DFT results

Task: estimate the r2SCAN result for MnZn₂CoSe₄ (space group P4̄2m, tetragonal) (remark: doubtful: the cells may be in different spin or electronic states, so their differences needn't come from the stated change).
Answer: magnetization M 1.00 μ_B/atom

Task: estimate the HSE03 result for Heusler FeCo₂Ga ((001) plane strained biaxially by +0.8%).
Answer: magnetization M 1.53 μ_B/atom
In experiments on unstrained FeCo2Ga (Fm-3m), the saturation moment per atom is 1.26 μB.

Q: What does LDA give for Sc₂MnRu₃Si₄ (space group C222, orthorhombic)?
A: The magnetization M is 0.22 μ_B/atom.

Task: estimate the PBEsol result for GdSiO (space group C2/m) (+2% uniaxial strain along [11-20]).
Answer: magnetization M 0.00 μ_B/atom

Q: What does v2-sregTM give for Ca₂FeWO₆ (space group Fm3̄m, cubic) (remark: doubtful: the run may have ended in a false, metastable or unconverged electronic or spin state)?
A: The magnetization M is 0.18 μ_B/atom.

Q: What does PBEsol give for NiWO4 (space group P-1) (remark: not the ground state; doubtful: two programs disagree under PBEsol)?
A: The magnetization M is 0.33 μ_B/atom.

Q: What does r2SCAN+rVV10 give for CoAu₂AgIn (space group P3m1, trigonal)?
A: The magnetization M is 0.39 μ_B/atom.

Q: What does LDA give for Fe₂Si (space group P3̄m1, trigonal)?
A: The magnetization M is 0.63 μ_B/atom.

Q: What does PBEsol give for CoCu₂Ni (space group C2/m, monoclinic)?
A: The magnetization M is 0.46 μ_B/atom.

Task: estimate the SCAN+rVV10 result for Cu₂CoGeSe₄ (space group I4̄2m, tetragonal).
Answer: magnetization M 0.00 μ_B/atom

Task: estimate the HSE06 result for MnIr (space group Pmma, orthorhombic) (remark: doubtful: it relaxed to a cell whose proportions differ from the given one's by over 8%).
Answer: magnetization M 0.00 μ_B/atom

Task: estimate the AM05 result for TaFeNi2 (space group I4/mmm).
Answer: magnetization M 0.44 μ_B/atom

Task: estimate the HISS result for Li₃CeBi₂ (space group P3̄m1, trigonal).
Answer: magnetization M 0.17 μ_B/atom

Q: What does r2SCAN+rVV10 give for rhombohedral LaFeO₃?
A: The magnetization M is 0.98 μ_B/atom.
As measured, LaFeO3 (orthorhombic perovskite, Pnma) has a saturation moment per atom of 0.0088 μB (single crystal, in a saturating field, weak ferromagnetic moment of canted antiferromagnet, bulk).

Task: estimate the rVV10 result for SmYO₂Br₂ (space group Imma, orthorhombic).
Answer: magnetization M 0.83 μ_B/atom

Task: estimate the HSE06 result for Cd₂MnCl₆ (space group P3̄1m, trigonal).
Answer: magnetization M 0.56 μ_B/atom

Q: What does r2SCAN+rVV10 give for MoGaO₃ (space group P2₁/m, monoclinic) (remark: not the ground state)?
A: The magnetization M is 0.60 μ_B/atom.

Q: What does PBEsol give for CoWN₂ (space group P6₃mc, hexagonal) (remark: not the ground state)?
A: The magnetization M is 0.57 μ_B/atom.

Q: What does r2SCAN give for B2 MnPd (remark: not the ground state)?
A: The magnetization M is 2.28 μ_B/atom.

Task: estimate the LDA result for KRbCrH₅ (space group Pmmm, orthorhombic) (remark: not the ground state).
Answer: magnetization M 0.38 μ_B/atom

Task: estimate the MN15-L result for PdNiF6 (space group R-3).
Answer: magnetization M 0.25 μ_B/atom
Experimentally, it has a saturation moment per atom of 0.177 μB (LiSbF6 type, 4.2 K, magnetization vs 1/H).

Q: What does rev-vdW-DF2+SOC give for NbCo₅ (space group Cmmm, orthorhombic)?
A: The magnetization M is 0.80 μ_B/atom.

Task: estimate the HSE06 result for Sr₂MnCdO₂Se₂ (space group Cm, monoclinic) (at the lattice parameters of Sr₂MnZnO₂Se₂).
Answer: magnetization M 0.00 μ_B/atom

Task: estimate the PBEsol result for TiFeB₂ (space group Amm2, orthorhombic).
Answer: magnetization M 0.43 μ_B/atom

Q: What does PBEsol give for L10 CoPt (space group P4/mmm) (+2.4% uniaxial strain along [110])?
A: The magnetization M is 1.12 μ_B/atom.
Experiment gives unstrained CoPt (P4/mmm) a net moment of 1.2 μB/atom.

Task: estimate the HISS result for LaMn₂SbAs (space group Cmcm, orthorhombic).
Answer: magnetization M 1.78 μ_B/atom

Q: What does PBEsol give for Ru2Ag (space group P-6m2)?
A: The magnetization M is 0.10 μ_B/atom.

Task: estimate the PBEsol result for Mo₃WO₈ (space group Pm3̄m, cubic) (remark: doubtful: the cells may be in different spin or electronic states, so their differences needn't come from the stated change).
Answer: magnetization M 0.34 μ_B/atom

Task: estimate the MS0 result for NiO (space group R3̄m, rhombohedral) (-2.25% [112̄0] uniaxial strain, lateral dimensions fixed).
Answer: magnetization M 0.00 μ_B/atom

Q: What does WC give for MnAl₂ (space group P4/mmm, tetragonal)?
A: The magnetization M is 0.42 μ_B/atom.

Task: estimate the LDA result for Ti2CoPb (space group F-43m).
Answer: magnetization M 0.72 μ_B/atom

Task: estimate the SCAN result for Mn₃WV₈ (space group P4̄m2, tetragonal) (remark: doubtful).
Answer: magnetization M 0.39 μ_B/atom